DFT results

PBEsol gives tetragonal FeCoB2 [I-4m2, #119] (+0.5% [100] uniaxial strain) a lattice constant c of 14.56 Å, a density of 7.333 g/cm³, a mean distance to the nearest neighbour of 1.942 Å, a shortest distance from B to its first shell of neighbours of 1.794 Å, a longest distance from B to its first shell of neighbours of 1.800 Å and a mean transverse strain of -0.155 %.

rigid-ion Morse (force field) gives rhombohedral ferric oxide [R-3c, #167] (under biaxial strain of -4.5% in the (0001) plane) a volume of 9.0 Å³ per atom. Experiment gives unstrained Fe2O3 (C2/c) a volume of 10.07 Å³/atom (293 K, diffraction).

PET-OMat-S (machine-learned potential) gives trigonal ordered PbS0.5Se0.5 [P3m1, #156] a lowest optical phonon at the zone centre (negative if imaginary) of 36.90 cm⁻¹.

LDA gives rutile VO2 [P42/mnm] (+2.25% shear strain between [001] and [110]) a density of states within about 0.2 eV of the Fermi level of 0.620 states/eV per atom, a spin polarisation near the Fermi level of 64.46 % and a largest spin moment on one atom of 0.756 μB.

rVV10 gives rhombohedral Mn2SbPSe6 [R3, #146] a lattice constant a of 6.559 Å, a lattice constant c of 19.55 Å, a density of 5.036 g/cm³, a mean distance to the nearest neighbour of 2.464 Å, a shortest distance from Se to its first shell of neighbours of 2.314 Å and a longest distance from Se to its first shell of neighbours of 2.746 Å.

PBE gives a sheet of W3Se5S (+1% biaxial strain in its plane) (remark: doubtful) an ionization potential of 5.14 eV.

r2SCAN+D3(BJ) predicts that trigonal CdSc2SnO6 [P-3m1, #164] has a volume of 12.9 Å³ per atom.

r²SCAN predicts that ReMoO6 [Cmmm] (+0.75% biaxial strain in the (100) plane) (remark: doubtful) has a density of states within about 0.4 eV of the Fermi level of 0.217 states/eV per atom.